Calculated properties

Within r2SCAN, La4Rh3 in I-43d (+1.5% biaxial strain in the (110) plane) is found to have a DOS within ~0.4 eV of E_F of 0.553 states/eV per atom, an E_strain of 2.565 meV per atom and an average in-plane normal stress (+ tensile, − compressive) of 1.102 GPa. Within PBEsol, Li13Al5 in P-3m1 is found to have a DOS within ~0.4 eV of E_F of 0.361 states/eV per atom. skutterudite LaOs4Sb12 (at 4 GPa) was studied in r2SCAN (remark: doubtful), where its DOS within ~0.4 eV of E_F equals 0.308 states/eV per atom. Within LDA, ZrTi2SnTe8 in C2/m (-2.25% uniaxial strain along [010]) is found to have a DOS within ~0.4 eV of E_F of 0.514 states/eV per atom. HfZrV2Si2Ge2 in Pmm2 (-1.5% uniaxial strain along [001]) was studied in PBEsol, where its DOS within ~0.4 eV of E_F equals 0.788 states/eV per atom and its tension-positive uniaxial stress equals -0.675 GPa. La2Zn17 in R-3m (+0.75% uniaxial strain along [1-100]) was studied in PBE, where its DOS within ~0.4 eV of E_F equals 0.277 states/eV per atom, its E_strain equals 0.257 meV per atom and its tension-positive uniaxial stress equals 0.918 GPa. Within r2SCAN, ZrFe6Ge6 in P6/mmm (+2.4% biaxial strain in the (11-20) plane) is found to have a DOS within ~0.4 eV of E_F of 0.477 states/eV per atom, a spin polarization ratio near the Fermi energy of -19.42 %, a largest atomic spin magnetic moment of 2.615 μ_B, an E_strain of 14.00 meV per atom and an average in-plane normal stress (+ tensile, − compressive) of 6.614 GPa. As measured, unstrained ZrFe6Ge6 (P6/mmm) has an ordered moment of 1.96 μB (for Fe, 2 K, powder neutron diffraction). TaMoC2 in C2/m was studied in LDA, where its DOS within ~0.4 eV of E_F equals 0.435 states/eV per atom. Within LAK, W2Re2S7Se in Pm is found to have a DOS within ~0.4 eV of E_F of 0.369 states/eV per atom. Within r2SCAN, HgGeMgO3 in Pmm2 (at 12 GPa) (remark: doubtful) is found to have a DOS within ~0.4 eV of E_F of 0.048 states/eV per atom. Within PBEsol, Hf6O in P-31c is found to have a DOS within ~0.4 eV of E_F of 0.601 states/eV per atom. Hf3TaTi2N6 in C2/m was studied in PBEsol, where its DOS within ~0.4 eV of E_F equals 0.408 states/eV per atom. MnFeSb in P4/nmm was studied in r2SCAN, where its DOS within ~0.4 eV of E_F equals 0.809 states/eV per atom and its largest atomic spin magnetic moment equals 3.410 μ_B. NaY2Zn8In in Pmm2 (+1.6% uniaxial strain along [001]) was studied in LDA, where its DOS within ~0.4 eV of E_F equals 0.475 states/eV per atom. Ni3Sb2PBr in C2 (+0.75% uniaxial strain along [100]) was studied in LDA, where its DOS within ~0.4 eV of E_F equals 0.528 states/eV per atom. RuIr2NbO8 in Imm2 (+3% shear strain between [100] and [010]) was studied in RPBE, where its DOS within ~0.4 eV of E_F equals 0.410 states/eV per atom. Within LDA, TaSiC2 in P3m1 (-4.5% uniaxial strain along [11-20], other dimensions held) is found to have a DOS within ~0.4 eV of E_F of 0.358 states/eV per atom and a tension-positive uniaxial stress of -19.56 GPa. TiV3O8 in P2/m (at 10 GPa) was studied in vdW-DF-C09, where its DOS within ~0.4 eV of E_F equals 0.464 states/eV per atom, its spin polarization ratio near the Fermi energy equals 77.72 % and its largest atomic spin magnetic moment equals 1.127 μ_B. Within LAK, TaNb2N3 in C2/m (at 5 GPa) is found to have a DOS within ~0.4 eV of E_F of 0.354 states/eV per atom. MnCoPtPd in Pmm2 (-1.5% uniaxial strain along [100]) was studied in PBEsol, where its DOS within ~0.4 eV of E_F equals 1.030 states/eV per atom and its largest atomic spin magnetic moment equals 3.535 μ_B. Sn3Si4C3Ge4 in R3m (at 4 GPa) was studied in r2SCAN+rVV10, where its DOS within ~0.4 eV of E_F equals 0.269 states/eV per atom. Within PBE, Mn2Ir2SnSi in Pmn21 (+1% biaxial strain in the (001) plane) is found to have a DOS within ~0.4 eV of E_F of 0.507 states/eV per atom, a spin polarization ratio near the Fermi energy of -16.30 %, a largest atomic spin magnetic moment of 3.599 μ_B, an E_strain of 0.963 meV per atom and an average in-plane normal stress (+ tensile, − compressive) of 1.057 GPa. Mo3SnS8 in Pmm2 (+2.4% biaxial strain in the (010) plane, other dimensions held) was studied in LDA (remark: doubtful: the average over energy may be far from the value at the Fermi level itself, and can even change the other way), where its DOS within ~0.4 eV of E_F equals 0.234 states/eV per atom. Within LDA, CoNi3Si8 in R-3m (+1% uniaxial strain along [100]) is found to have a DOS within ~0.4 eV of E_F of 0.213 states/eV per atom, an E_strain of 0.598 meV per atom and a tension-positive uniaxial stress of 1.800 GPa. Within GFN1-xTB (tight binding), SnSiGe8C2 in Cm (+0.8% biaxial strain in the (010) plane) is found to have a DOS within ~0.4 eV of E_F of 0.359 states/eV per atom, an E_strain of 1.213 meV per atom and an average in-plane normal stress (+ tensile, − compressive) of 0.921 GPa. HfZr2TiN4 in Cccm was studied in MS2, where its DOS within ~0.4 eV of E_F equals 0.341 states/eV per atom. TaCuAl10 in R-3 (-1% uniaxial strain along [0001]) was studied in PBEsol, where its DOS within ~0.4 eV of E_F equals 0.414 states/eV per atom, its E_strain equals 0.778 meV per atom and its tension-positive uniaxial stress equals -1.605 GPa. Nb2WMoSe8 in Imm2 was studied in GFN1-xTB (tight binding), where its DOS within ~0.4 eV of E_F equals 0.550 states/eV per atom. Within r2SCAN, ZrTa2C3 in C2/m is found to have a DOS within ~0.4 eV of E_F of 0.270 states/eV per atom and an energy relative to the ordered Immm structure of -10.73 meV per atom. Within r2SCAN, HfMo5CN5 in P3m1 (-4.5% biaxial strain in the (11-20) plane, other dimensions held) is found to have a DOS within ~0.4 eV of E_F of 0.355 states/eV per atom, an E_strain of 128.2 meV per atom and an average in-plane normal stress (+ tensile, − compressive) of -48.91 GPa. Within optB86b-vdW, TiMo4Cr3N8 in P3m1 (at 8 GPa) is found to have a DOS within ~0.4 eV of E_F of 0.550 states/eV per atom. W2MoS9 in Cmmm (at 2 GPa) was studied in PBEsol, where its DOS within ~0.4 eV of E_F equals 0.594 states/eV per atom.